Computed values

Formula, Space group, Method, Result, experimental value
K2TlInTe4, I-42m, r2SCAN+rVV10, density 5.52 g/cm³; energy above competing phases 4 meV/atom; cohesive energy 2.88 eV/atom, -
Be, "P-3m1, trigonal", r2SCAN meta-GGA, logarithmic mean energy of the phonons that couple 60.2 meV; product of λ and the phonons' mean square energy in r2SCAN 506 meV², -
TeO2, "C2/c, monoclinic", DFT (PBEsol), "electronic permittivity 4.79; lowest optical vibration at Γ 112 cm⁻¹; highest vibration at Γ, with the longitudinal shift 688 cm⁻¹; total width of the hyperbolic ranges 384 cm⁻¹", "TeO2 (alpha, tetragonal paratellurite, P41212): electronic permittivity = 5.38 (single crystal, along c, 300 K, FT-IR reflectance)"
TlGa2S2, P-6m2, r2SCAN+rVV10, magnetic moment 0.0 μB/atom, -
CaPd2Ga, "Fm-3m, cubic", r2SCAN meta-GGA, magnetic moment 0.0 μB/atom, -
CsInO, C2/m, HSE06 hybrid DFT, calculated band gap 1.5 eV, -
Pb5Hg2Pd4Se5, P4/mmm, r2SCAN meta-GGA, "spin polarisation of the current, negative for the minority spin 0.0 %; lowest plasma frequency of any direction 1.85 eV; highest plasma frequency of any direction 2.40 eV; resistivity times mean free path 45.4 10⁻¹⁶ Ω m²; resistivity times mean free path, along the best axis 39.8 10⁻¹⁶ Ω m²; resistivity times mean free path, along the worst axis 63.4 10⁻¹⁶ Ω m²", -
Dy2Pd3Ga5, "Ibam, orthorhombic", "r2SCAN, Reuss's bound at 300 K", Reuss bulk modulus at 300 K by r2SCAN 108.5 GPa, -
LiPO3, "Cc, monoclinic", r2SCAN meta-GGA, volume 14 Å³/atom, LiPO3 (P21/c): volume = 11.91 Å³/atom (diffraction)
Cs2KWO3F3, R3m, HSE06 hybrid DFT, calculated least direct gap 6.16 eV, -
BaPt2Bi2, "P4/nmm, tetragonal", r2SCAN+rVV10, highest plasma frequency of any direction 4.63 eV; ratio of the middle to the lowest plasma frequency 2.3, -
MoO3, C2, r2SCAN+rVV10, density 4.41 g/cm³; energy above competing phases 17 meV/atom; cohesive energy 5.71 eV/atom, "MoO3 (molybdite, orthorhombic, Pnma): density = 4.692 g/cm³ (294 K); MoO3 (orthorhombic, Pnma): cohesive energy = 2136 kJ/mol (atomization energy at 0 K)"